Calculated properties

Formula, Symmetry, Case, Theory, Remark, Result, measured
AgCd2GaS4, I-42m, -, r2SCAN, -, atomic volume 23.4 Å3/atom, "AgCd2GaS4 (Pmn21): volume = 23.30 Å³/atom (293 K, diffraction)"
Sr2CuAl7, P4mm, -, r2SCAN, -, B0 63 GPa, -
Y2GaSn, P21/m, -, r²SCAN+rVV10, -, shear modulus 50 GPa; E 123 GPa, -
OsPtSb6, C2/m, interstitial H atom (H_{i}), a hydrogen-like model (on r²SCAN+rVV10's band mass), a hydrogen-like estimate, depth of the defect's deepest level from the nearer band edge 0.00 eV; donor ionisation energy (EC − ED) 0.00 eV, -
Sr3Lu4O9, R3, site: Sr1, "r²SCAN+U, at the ground state's structure", -, Ce(III) 5d level depth below EC (est.) 0.36 eV, -
Y2HgTe, Cmcm, -, r²SCAN+rVV10, -, B0 70 GPa, -
RbAg2SbS4, P3221, -, r2SCAN, -, magnetic moment per atom 0.00 μB per atom, -
Ca2Zr3O8, C2/m, interstitial F atom (F_{i}), SCAN, -, binding energy Eb of one inserted F atom 0.99 eV; relaxation volume of one F interstitial 5.9 Å3; change in total magnetic moment of the cell on adding one F atom 1 μB, -
BaCaIn4Se8, Fddd, -, HSE06, -, computed energy gap 2.55 eV, -
AgCuGa2O4, P-6m2, interstitial H, "r²SCAN, against HSE06's band edges", -, defect formation energy of interstitial hydrogen in the +1 charge state for EF at the top of the valence band 0.39 eV, -
Pt31HfS32, Imm2, -, r2SCAN, -, B0 134 GPa, -
SrGeO3, P212121, -, HSE06, -, computed minimum vertical gap between the valence and conduction bands 5.42 eV, "SrGeO3 (cubic perovskite, Pm-3m): smallest direct gap = 3.5 eV"
HoAl3, Pm-3m, -, r2SCAN, 4f moments left out, magnetic moment per atom 0.00 μB per atom, -
K2NiF4-type dicalcium germanate, I4/mmm, -, HSE06, -, ΔHf -2.52 eV atom⁻¹, -
UZr2N3, C2/m, -, r2SCAN, -, ΔHf -1.81 eV atom⁻¹, -
Ba2SnTe3, C2/c, -, HSE06, -, computed minimum vertical gap between the valence and conduction bands 2.27 eV; computed fundamental gap including spin–orbit effects 2.16 eV, -
NaBi5Nb4O18, Cm, -, r2SCAN, -, surface area fraction of the dominant form on the equilibrium crystal shape 20 %, -
YMoN2, C2/m, (31-1) surface, r2SCAN, -, electron work function 2.16 eV, -
LiCr3O8, Pnnm, -, HSE06, -, ΔHf -1.72 eV atom⁻¹, -
NdLuO3, Pnma, -, r2SCAN, -, ΔHf -3.73 eV atom⁻¹, -
Ba3In3Al2, Cmcm, -, r2SCAN, -, density 5.11 g/cc; energy above the convex hull of competing phases 18 meV per atom; cohesive energy per atom 3.05 eV atom⁻¹; density of states at the Fermi level 0.41 per eV per atom, -
Cu4Al4(SO4)7(SeO4), Cm, (1 1 -1) surface plane, r2SCAN, -, γ_surf 0.44 J/m2, -
NaB6(1 0 0), Pm-3m, -, r2SCAN, -, electron work function 2.68 eV, -
ZrNbN, P4/nmm, -, r2SCAN, -, room-temperature resistivity 24.4 uOhm cm, -